DFT results

Q: What does DFT-r2SCAN give for K₂BaSrI₆ [R3]?
A: The volume is 51 A^3/atom.

Task: estimate the MACE-MPA-0+D3(BJ) (machine-learned potential) result for C₂H₂O₄ [P2₁/c] (at 4 gigapascals).
Answer: volume 9 A^3/atom
Experiment gives C2H2O4 (P21/c) at ambient pressure a volume of 9.65 Å³/atom (192 K, diffraction).